Q: What does TASK give for Mg2TaN3 (C2/m)?
A: The CBM effective mass is 0.43 m0.

Task: estimate the PET-OMat-S (machine-learned potential) result for ordered Sn0.125Ge0.875 (I-42m).
Answer: orientation-averaged phonon thermal conductivity at 300 K 22.34 W m-1 K-1, lattice thermal conductivity perpendicular to the c axis at 300 K 23.13 W m-1 K-1, c-axis component of the lattice thermal conductivity tensor at 300 K 20.77 W m-1 K-1 and orientation-averaged phonon thermal conductivity at 300 K for isotopically pure material 24.11 W m-1 K-1
In experiments on Sn0.125Ge0.875 (alloy, Fd-3m), the thermal conductivity is 5.2 W/(m K) (film, 700 nm, 295 K, Raman thermometry).

Q: What does LDA give for Hg3 Sn1 Te5 Zn1 (R3m)?
A: The formation enthalpy is -0.12 eV per atom.

Task: estimate the PBEsol result for ordered Ba0.5Ca0.5InAs0.5P0.5 (C2/m) (remark: without LO-TO splitting).
Answer: maximum zone-center phonon frequency (no LO-TO splitting) 283 cm-1

Task: estimate the Hartree-Fock result for ordered Sc0.4In0.2Al0.4N (R-3m).
Answer: computed E_g 9.34 eV

Q: What does MACE-MPA-0 (machine-learned potential) give for Au5 Cu1 (P4/mmm)?
A: The mean atomic volume is 17.1 Å^3/atom.

Task: estimate the r2SCAN result for Cd1 Cl4 K2 (C2/m).
Answer: mean atomic volume 27.2 Å^3/atom

Task: estimate the HSE06 result for HfIn2Zn (I-4m2).
Answer: bulk modulus B 87 GPa

Task: estimate the HSE06 result for Cd4 K1 Sb3 (P4/mmm).
Answer: min. optical phonon freq. at Γ (imag. as negative) -26.78 cm-1

Q: What does r2SCAN give for Br6 Ca1 La1 Na1 (P3) (under biaxial strain of -2.25% in the (11-20) plane)?
A: The unit cell dimension c is 4.470 Å, the ρ_calc is 4.524 g/cm³, the mean nearest-neighbour (NN) spacing is 3.022 Å, the smallest first-neighbour distance of calcium is 3.061 Å, the distance from calcium to the furthest atom in its first coordination sphere is 3.332 Å and the lattice strain perpendicular to the (11-20) planes is 2.777 %.

Task: estimate the MN15 result for ordered Ge0.25Si0.75 (P-4m2) (+1.5% [100]/[001] shear strain).
Answer: computed E_g 1.98 eV

Q: What does PET-OMat-S (machine-learned potential) give for Co1 N1 Sc3 (Pm-3m)?
A: The formation enthalpy is -0.74 eV per atom.

Q: What does SevenNet-0 (machine-learned potential) give for Cs1 Li1 Mn1 Te2 (I-4m2) (under biaxial strain of +1.6% in the (001) plane) (remark: not the ground state; without LO-TO splitting)?
A: The maximum zone-center phonon frequency (no LO-TO splitting) is 248 cm-1.

Q: What does r2SCAN give for Ag1 Pt1 Zn2 (P4/mmm) (remark: doubtful)?
A: The ⟨v_F⟩ is 11.02 10⁵ m/s.

Q: What does PBEsol give for Cs5 F1 H4 (C2/m)?
A: The mean atomic volume is 29.5 Å^3/atom.

Q: What does PET-OMat-S (machine-learned potential) give for Mo5As2P3 (P-6m2)?
A: The formation enthalpy is -0.50 eV per atom.

Task: estimate the r2SCAN+SOC result for Al1 Pt2 Sr1 (R-3m).
Answer: formation enthalpy -0.94 eV per atom

Q: What does LDA give for BVO4 (I41/amd)?
A: The min. optical phonon freq. at Γ (imag. as negative) is 131.4 cm-1.

Task: estimate the PBEsol result for cubic potassium metatantalate (+1.2% [110]/[001] shear strain).
Answer: E(ε) − E(0) 0.567 meV/atom and shear stress 1.196 GPa

Task: estimate the HSE06 result for Al1 Ir1 Mn1 Ta1 (F-43m) (ε_[111] = +1.5%, uniaxial).
Answer: unit-cell parameter a 6.089 Å, ρ_calc 13.39 g/cm³, mean nearest-neighbour (NN) spacing 2.624 Å, smallest first-neighbour distance of iridium 2.625 Å, distance from iridium to the furthest atom in its first coordination sphere 2.669 Å and avg. transverse strain ε_T -0.336 %

Q: What does AM05 give for As2 In3 P2 Sb1 (Amm2)?
A: The average DOS within approximately ±0.2 eV of the Fermi level is 0.247 states/eV per atom.

Task: estimate the PET-OMAD-S (machine-learned potential) result for Cs1 Sc1 Se2 (C2/c).
Answer: formation enthalpy -1.49 eV per atom

Task: estimate the HSE06+D3 result for boron(III) chloride (BCl3) (P63/m) (at a pressure of 2 GPa) (remark: without LO-TO splitting).
Answer: maximum zone-center phonon frequency (no LO-TO splitting) 958 cm-1

Q: What does AM05 give for Al1 Cu1 S4 Zn2 (I-4)?
A: The mean atomic volume is 18.7 Å^3/atom.